Computed values

compound; symmetry; case; theory; remark; result; lab value
Rh; Fm-3m; -; PBEsol; -; "density of states within about 0.2 eV of the Fermi level 1.285 states/eV per atom; mean Fermi velocity 6.153 10⁵ m/s"; -
monoclinic Pt₃Au₂Cu; C2/m; -; BLYP; -; density of states within about 0.2 eV of the Fermi level 0.510 states/eV per atom; -
GeSe₂; -; thin (110)-oriented layer, around 7 angstroms thick, outermost selenium swapped out for oxygen; PBEsol; -; "mean distance to the nearest neighbour 2.239 Å; height between the outermost atoms 5.275 Å; distance from a replaced site to the nearest atom of the rest of the film 1.813 Å"; -
Mn2Sb; P4/nmm; (100) surface, 3.9 Å film; PBEsol; not the ground state; "mean distance to the nearest neighbour 2.642 Å; distance between the film's outermost nuclei 2.882 Å; shortest distance between two atoms 2.622 Å"; -
monoclinic NaHS(110) surface; P2₁/m; thickness t = 8.7 Å; PBEsol; -; surface energy 0.15 J/m2; -
trigonal Cd₂SeTe; P3m1; As atom occupying a Se lattice site, on 1 of 9 sublattice sites; r2SCAN; -; "lattice constant a 4.473 Å; lattice constant c 7.370 Å; mean distance from the doped site to its 4 nearest neighbours 2.592 Å; change in volume per atom -0.299 %"; -
β-Ge₃N₄(0001) surface; P6₃/m; thickness t = 7.7 Å; PBEsol; -; ionization potential 5.98 eV; -
rhombohedral InSbSe₃; R3m; 2D slab, number of layers: 2; PBE+D3(BJ); -; cleavage energy 0.42 J/m2; -
low-temperature Mn₄Al₁₁; -; Zn atom occupying an Al lattice site (site 3 of 6), on 1 of 22 sublattice sites; RPBE; -; "net spin moment of the cell 3.012 μB; largest spin moment on one atom 1.451 μB"; -
tetragonal In₅P₃As₂(100) surface; I4̄m2; thickness t = 6.4 Å; TPSS; -; theoretical band gap 0.58 eV; In5P3As2 (alloy, F-43m): band gap = 0.93 eV (film, 4 K, photoluminescence)
monoclinic SnSSe; P2/m; P atom occupying a Se lattice site, on 1 of 8 sublattice sites; PBE+D3; doubtful: it includes the strain energy of another functional's geometry; substitution energy 1.86 eV; -
rhombohedral CdCl₂; R3̄m; 2D slab, number of layers: 2; PET-OMat-S+D3(BJ) (machine-learned potential); -; cleavage energy 0.20 J/m2; -
baddeleyite-type TiO2; P21/c; -; PBEsol; -; "lattice constant a 4.783 Å; lattice constant b 4.867 Å; lattice constant c 5.004 Å; density 4.624 g/cm³; mean distance to the nearest neighbour 1.914 Å; β of the conventional cell 100.0 °"; density = 4.72 g/cm³ (akaogiite)
orthorhombic GeSiO₄(010) surface; Cmmm; thickness t = 6.1 Å; HSE03; -; ionization potential 9.06 eV; -
Hf2TiSi3C6; P31m; -; PBE; -; "hole mass (harmonic mean over directions) 0.889 m_e; shear modulus (Hill average) 69.66 GPa; Young's modulus (Hill average) 183.6 GPa; highest zone-centre vibration of the computed cell 772.4 cm⁻¹; energy of mixing from HfSiC2 and TiSiC2 in the P3m1 structure -5.028 meV/atom; Poisson's ratio (Hill average) 0.318"; -
bcc In(111) surface; -; thickness t = 20.4 Å; PBEsol; -; work function 3.95 eV; In (I4/mmm): work function = 4.1 eV (approximate)